First-principles data

Task: estimate the Stillinger-Weber (force field) result for Cd3Zn3S5Se [P3m1] (remark: without LO-TO splitting).
Answer: highest Γ-point phonon frequency 447 cm^-1

Q: What does MACE-MPA-0 (machine-learned potential) give for the sodium scandium oxide NaScO2 [I4_1/amd] (remark: without LO-TO splitting)?
A: The highest Γ-point phonon frequency is 452 cm^-1.

Task: estimate the PET-OMAD-S (machine-learned potential) result for a freestanding sheet of BiSbTe3 (+0.8% biaxial strain in its plane) (remark: without LO-TO splitting).
Answer: highest Γ-point phonon frequency 168 cm^-1

Q: What does DFT (LDA) give for a freestanding sheet of zirconium sulfide ZrS2 (+1.5% uniaxial strain along a shortest lattice vector, other dimensions held) (remark: without LO-TO splitting)?
A: The highest Γ-point phonon frequency is 344 cm^-1.

Task: estimate the MACE-MPA-0 (machine-learned potential) result for Ta8C3N5 [Pmm2] (Pmm2 order with 46% unlike pairs) (remark: without LO-TO splitting).
Answer: highest Γ-point phonon frequency 690 cm^-1

Q: What does SevenNet-0 (machine-learned potential) give for the tantalum tungsten molybdenum nitride TaWMoN3 [R3] (remark: without LO-TO splitting)?
A: The highest Γ-point phonon frequency is 446 cm^-1.

Task: estimate the DFT (PBE) result for the zirconium carbide ZrC [Fm-3m] (on the lattice of TaC) (remark: doubtful; without LO-TO splitting).
Answer: highest Γ-point phonon frequency 552 cm^-1

Task: estimate the PET-OMat-S (machine-learned potential) result for Hg2STe [P3m1] (-2% uniaxial strain along [0001]) (remark: without LO-TO splitting).
Answer: highest Γ-point phonon frequency 227 cm^-1

Q: What does DFT (PBE) give for the tin telluride SnTe [R-3m] (on the lattice of GeTe) (remark: without LO-TO splitting)?
A: The highest Γ-point phonon frequency is 91 cm^-1.
As measured, unstrained SnTe (rock salt, Fm-3m) has a zone-centre TO phonon of 3.2 meV (4 K).

Task: estimate the SevenNet-0 (machine-learned potential) result for the thallium indium arsenide TlIn3As4 [P3m1] (remark: without LO-TO splitting).
Answer: highest Γ-point phonon frequency 197 cm^-1

Task: estimate the DFT (PBE) result for zinc-blende CdS [F-43m] (at 4 GPa) (remark: without LO-TO splitting).
Answer: highest Γ-point phonon frequency 245 cm^-1
As measured, CdS (F-43m) has a highest zone-centre phonon of 246 cm⁻¹ (film, 4.1 nm, 100 K, in situ resonant Raman).

Q: What does GFN1-xTB (tight binding) give for MoSSe [P-6m2] (+0.5% uniaxial strain along [0001]) (remark: doubtful: it relaxed to a cell whose proportions differ from the given one's by over 8%; without LO-TO splitting)?
A: The highest Γ-point phonon frequency is 390 cm^-1.
Experiment gives MoSSe (Janus 2H-type monolayer, P3m1) a highest zone-centre phonon of 441 cm⁻¹ (monolayer, 298 K, Raman).

Q: What does WC give for VZn3 [Pm-3m] (-4.5% biaxial strain in the (001) plane, other dimensions held) (remark: without LO-TO splitting)?
A: The highest Γ-point phonon frequency is 331 cm^-1.

Q: What does DFT (PBEsol) give for the sodium lanthanum titanium oxide NaLaTi2O6 [P4/mmm] (remark: without LO-TO splitting)?
A: The highest Γ-point phonon frequency is 774 cm^-1.

Q: What does PBE+D3(BJ) give for Sb2S3 [R-3m] (remark: without LO-TO splitting)?
A: The highest Γ-point phonon frequency is 289 cm^-1.

Task: estimate the DFT (PBEsol) result for the Mg-In compound MgIn [Pm-3m] (remark: without LO-TO splitting).
Answer: highest Γ-point phonon frequency 176 cm^-1